We ran revPBE on RhBi2 intermetallic [P21/c] and found that its theoretical band gap is 0.0 eV. Experiment gives RhBi2 (phase not stated) a band gap of 0 eV (a metal, no gap).
We ran DFT (PBE) on NiCu intermetallic [I41/amd] and found that its cell length a is 3.575 Å, its lattice constant c is 7.070 Å, its density is 8.985 g cm⁻³, its average nearest-neighbor distance ⟨d_NN⟩ is 2.514 Å, its shortest Ni–neighbor distance in the first coordination shell is 2.514 Å and its maximum first-shell Ni–neighbour separation r_max is 2.528 Å.
We ran DFT (LDA) on h-BN (+1.5% uniaxial strain along [1-100]) and found that its strain energy is 5.194 meV per atom and its σ_uniaxial (tensile > 0) is 12.53 GPa.
We ran PBE0@PBE on ordered GaP0.375As0.375Sb0.25 [Pm] (+5.4% shear strain between [001] and [010]) (remark: doubtful: a single step from semilocal orbitals may not be sound here) and found that its theoretical direct gap E_g,dir is 1.317 eV.
When the manganese cobalt boride MnCoB2 [P21/m] is calculated with PW91, the total magnetic moment per atom is 0.5 μ_B/atom. When Co0.5Mn0.5B (alloy, Pnma) is measured, the saturation moment per atom is 0.4245 μB (VSM).
We ran DFT (PBEsol) on NbHg intermetallic [Pmma] and found that its N(E) within ~0.2 eV of E_F is 0.842 states/eV per atom and its mean Fermi velocity ⟨v_F⟩ is 3.254 10⁵ m/s.
We ran optB88-vdW on MgSn3Cd2O6 [P4mm] (at 1.5 GPa) and found that its theoretical band gap is 0.4 eV.
We ran EAM (force field) on NiCu2Al2 intermetallic [R3m] (remark: doubtful: it relaxed to a cell whose proportions differ from the given one's by over 8%; without LO-TO splitting) and found that its highest-frequency Γ mode without LO–TO splitting is 276 cm⁻¹.
We ran DFT (PBEsol) on RuMnO4 [Pmmm] and found that its N(E) within ~0.4 eV of E_F is 0.541 states/eV per atom, its near-E_F spin polarization is -2.16 % and its maximum spin magnetic moment on a single atom is 2.517 μB.
When the lanthanum lutetium aluminum oxide LaLuAl2O6 [Imm2] is calculated with MACE-MPA-0 (machine-learned potential), the minimum optical phonon frequency ω_min at the Γ point (imaginary modes negative) is -53.25 cm⁻¹.
When Ge1 I2 [P42/mnm] (on the lattice of SnI2) is calculated with DFT (PBE), the C33 is 23.55 GPa, the C44 is 9.03 GPa, the ν (Hill average) is 0.083, the longitudinal sound velocity v_l (polycrystalline) is 1.923 km/s, the v_t (polycrystal) is 1.297 km/s and the elastic Debye temperature θ_D is 118.0 K.
We ran DFT (PBE) on ordered SrHf0.5Zr0.5O3 [P21/c] (+2.4% biaxial strain in the (001) plane) and found that its average volume per atom is 14 Å³ per atom.
We ran DFT (r2SCAN) on Ga6 N5 P1 [P31m] and found that its average electron effective mass is 0.17 m_e.
When Cd3 Pt1 Se3 Te1 [P4/mmm] (on the lattice of PtGe3Se3Te) is calculated with DFT (PBEsol), the average nearest-neighbor distance ⟨d_NN⟩ is 2.726 Å and the ⟨d_NN⟩ (Cd site, 6-fold coordination) is 2.754 Å.
When the lanthanum yttrium sulfide LaYS3 [P3m1] is calculated with DFT (PBEsol), the theoretical band gap is 2.0 eV. As measured, LaYS3 (P21/m) has a band gap of 2.0 eV (at an unstated temperature).
When gamma-GaSe (-2% biaxial strain in the (0001) plane) is calculated with DFT (r2SCAN), the reciprocal of the direction-averaged inverse hole effective mass is 0.351 m_e. As measured, GaSe (phase not stated) has a hole mass of 0.5 m_e (density-of-states, approximate value, p-type, Hall constant).
We ran HSE06@PBE on ordered SnPtS3.5Se0.5 [Cm] and found that its theoretical direct gap E_g,dir is 2.170 eV.
When Ag1 Li1 Nb1 O6 Ta1 [C2] is calculated with optB88-vdW, the average volume per atom is 13 Å³ per atom.
When antiferrodistortive SrTiO3 is calculated with rigid-ion Morse (force field) (remark: doubtful), the average volume per atom is 12 Å³ per atom. Measurements on SrTiO3 (I4/mcm) find a volume of 11.84 Å³/atom (diffraction).
We ran SCAN on the hafnium tin sulfide HfSnS4 [I212121] (remark: doubtful: it includes the strain energy of another functional's geometry) and found that its energy relative to the I-4m2 ordering is -10.35 meV per atom.
When wurtzite Si0.5Ge0.5 is calculated with optB88-vdW, the average volume per atom is 22 Å³ per atom.
When nickeline (NiAs) is calculated with DFT (PBEsol), the N(E) within ~0.2 eV of E_F is 0.549 states/eV per atom, the mean Fermi velocity ⟨v_F⟩ is 5.812 10⁵ m/s, the free-carrier plasma energy averaged over all directions is 6.572 eV, the free-carrier plasma energy in the ab plane is 6.538 eV, the intraband plasma frequency ω_p (E ∥ c) is 6.638 eV and the ⟨ρλ⟩ (orientational average) is 8.030 10⁻¹⁶ Ω m².
When fcc Y [Fm-3m] is calculated with DFT (r2SCAN), the average volume per atom is 33 Å³ per atom. In the lab, Y (P63/mmc) shows a volume of 33.79 Å³/atom (diffraction).
When B2 TiCo [Pm-3m] (-2.25% uniaxial strain along [111], other dimensions held) is calculated with PET-OMat-S (machine-learned potential), the strain energy is 5.346 meV per atom and the σ_uniaxial (tensile > 0) is -5.798 GPa.
We ran PET-MAD-S 1.6 (machine-learned potential) on Ge1 Sb2 Se2 Te2 [I-4m2] and found that its ΔH_f is 0.0 eV per atom.
We ran rigid-ion Morse (force field) on Ge1 O6 Si2 [C2] (+2.4% uniaxial strain along [100]) and found that its strain energy is 1.401 meV per atom and its σ_uniaxial (tensile > 0) is 1.453 GPa.
When ordered Mg0.5Cd0.5SnO3 [R3] is calculated with DFT (LDA), the theoretical direct gap E_g,dir is 1.646 eV.
We ran DFT (LDA) on Al1 B1 N1 P1 [P3m1] (+1% biaxial strain in the (0001) plane) and found that its strain energy is 3.073 meV per atom and its avg. in-plane stress (+ = tension) is 4.312 GPa.
When the copper indium tin oxide CuIn2SnO6 [P-6m2] (at 20 GPa) is calculated with DFT (r2SCAN), the total magnetic moment per atom is 0.1 μ_B/atom.
We ran DFT (PBE) on ordered Hf0.5Zr0.5As2 [Pmn21] and found that its N(E) within ~0.4 eV of E_F is 0.169 states/eV per atom.
When rock salt BaS [Fm-3m] (+1% uniaxial strain along [001]) is calculated with DFT (PBE), the static dielectric constant is 15. Measurements on unstrained BaS (Fm-3m) find a static permittivity of 11.3.
When Ge1 N4 Si2 [Pm] is calculated with DFT (PBEsol), the cell length a is 7.782 Å, the lattice constant b is 2.978 Å, the lattice constant c is 7.798 Å, the density is 3.912 g cm⁻³, the average nearest-neighbor distance ⟨d_NN⟩ is 1.761 Å and the conventional-cell β is 119.8 °.